First-principles data

GFN1-xTB (tight binding) run on CuAu-ordered Al0.5Ga0.5As, -0.5% [100] uniaxial strain finished: V/N = 22.8 Å³ per atom
PET-OMat-S (machine-learned potential) run on PdNiGe2 (Pmn21) finished: V/N = 15.2 Å³ per atom
MACE-MPA-0 (machine-learned potential) run on MnP-type iron monoarsenide, under biaxial strain of -2.4% in the (010) plane finished: V/N = 12.9 Å³ per atom; vs lab value: unstrained FeAs (Pnma): volume 13.81 Å³/atom (diffraction)
DFT-PBE run on ilmenite-type sodium metaniobate finished: V/N = 13.3 Å³ per atom; vs lab value: volume 12.83 Å³/atom (diffraction)
DFT-r2SCAN run on NaAuC2N2 (R-3), external pressure of 7.5 GPa finished: V/N = 14.1 Å³ per atom
DFT (LDA) run on heazlewoodite (trinickel disulphide), under biaxial strain of +2.4% in the (11-20) plane finished: V/N = 12.7 Å³ per atom; vs lab value: unstrained Ni3S2 (R32): volume 13.50 Å³/atom (diffraction)
DFT (LDA) run on SbBN2 (P-6m2) finished: V/N = 11.9 Å³ per atom
MACE-MPA-0 (machine-learned potential) run on ordered Hf0.5Ti0.5O2 (R-3m), external pressure of 15 GPa finished: V/N = 9.6 Å³ per atom
DFT (LDA) run on rhombohedral graphite (carbon), initialized in form 2 of R-3m finished: V/N = 8.5 Å³ per atom; vs lab value: volume 8.74 Å³/atom (diffraction)
BLYP run on Na2PbSn (P63/mmc) finished: V/N = 33.5 Å³ per atom
GFN1-xTB (tight binding) run on NbW6 (C2/m), under biaxial strain of +1% in the (001) plane finished: V/N = 17.0 Å³ per atom
DFT-r2SCAN run on In4P2AsSb (P-4m2) finished: V/N = 28.6 Å³ per atom
MACE-MPA-0 (machine-learned potential) run on PtNi4Cu5 (P4/mmm) finished: V/N = 11.9 Å³ per atom
rev-vdW-DF2 run on SnPbSTe (R3m) finished: V/N = 29.2 Å³ per atom
DFT-PBE run on SnO2 (tin(IV) oxide) (C2221) finished: V/N = 23.4 Å³ per atom; vs lab value: SnO2 (P42/mnm): volume 11.92 Å³/atom (diffraction)
DFT-PBE run on SeMoO6 (Cmmm) finished: V/N = 13.6 Å³ per atom
GFN1-xTB (tight binding) run on InGa2Al2P5 (R3m), under biaxial strain of +3% in the (11-20) plane finished: V/N = 23.6 Å³ per atom
DFT (LDA) run on Cu2ZnSiSe4 (copper zinc silicon selenide) (I-4) finished: V/N = 20.2 Å³ per atom
PET-OMAD-S (machine-learned potential) run on Na2SnPbI6 (P4/m) finished: V/N = 42.7 Å³ per atom
DFT-PBE run on Dy3Co2PtIn3 (P-62m) finished: V/N = 20.9 Å³ per atom
GFN1-xTB (tight binding) run on Al6P5N (P31m) finished: V/N = 19.8 Å³ per atom
DFT-PBEsol run on InBr (Pm-3m) finished: V/N = 29.7 Å³ per atom; vs lab value: InBr (Cmcm): volume 32.67 Å³/atom (diffraction)
DFT-PBEsol run on TaNbVN3 (P3m1) finished: V/N = 9.8 Å³ per atom
DFT-r2SCAN run on TlGaSe2 (I4/mcm) finished: V/N = 26.7 Å³ per atom; vs lab value: volume 26.01 Å³/atom (diffraction)
DFT-PBE run on V2WCo9 (R3m) finished: V/N = 11.1 Å³ per atom
DFT (LDA) run on PbSi9 (I-4m2) finished: V/N = 20.9 Å³ per atom
EAM (force field) run on AgCuAl (P3m1), external pressure of 6 GPa finished: V/N = 14.7 Å³ per atom
CHGNet 0.3.0 (machine-learned potential) run on Si2GeO6 (C222), +3% biaxial strain in the (100) plane finished: V/N = 15.4 Å³ per atom
DFT-PBE run on ordered Ga0.5Al0.5P (Pmc21), +1.2% [001] uniaxial strain finished: V/N = 21.0 Å³ per atom
MACE-MPA-0 (machine-learned potential) run on LaYO3 (lanthanum yttriate) (P3m1), under biaxial strain of +1.5% in the (10-10) plane finished: V/N = 15.4 Å³ per atom
DFT-PBE run on Hf5NbN6 (C2/m), under biaxial strain of -1.5% in the (001) plane finished: V/N = 11.3 Å³ per atom
PET-MAD-S 1.6 (machine-learned potential) run on Hf5ZrN6 (P2/m), -0.5% uniaxial strain along [010] finished: V/N = 11.7 Å³ per atom